DFT results

PBEsol predicts that Se substituting for S (site 3 of 4) in MgMo3S4 (P-1) (1 in 16) has a substitution energy E_sub of 0.44 eV.

LDA predicts that YBiO2Se (Cmcm) (remark: doubtful: it includes the strain energy of another functional's geometry) has an E_f of -2.29 eV per atom.

HSE06 predicts that the (11-20) surface of TiSe (P-6m2) (10.1 Å film) has a N(E) within ~0.2 eV of EF of 0.214 states/eV per atom.

PBEsol predicts that Sr3CaSn2O8 (Amm2) (remark: doubtful) has a hole effective mass (harmonic mean over directions) of 1.300 m_e.

PBEsol predicts that cobalt substituting for silver in γ-CuTi-type TiAg (1-in-16 replacement) has a N(E) within ~0.4 eV of EF of 0.611 states/eV per atom.

PBEsol gives the (100) surface of EuIr2Si2 (I4/mmm) (8.1 Å film) a calculated band gap of 0.00 eV. In experiments on bulk EuIr2Si2 (I4/mmm), the band gap is 0 eV (a metal, no gap).

rSCAN predicts that K2OsO2F4 (C2/m) (remark: doubtful: it includes the strain energy of another functional's geometry) has an E_f of -2.21 eV per atom.

r²SCAN+rVV10+SOC predicts that Y3Ta6ON11 (Cm) (middle pair) has a N(E) within ~0.4 eV of EF of 0.186 states/eV per atom.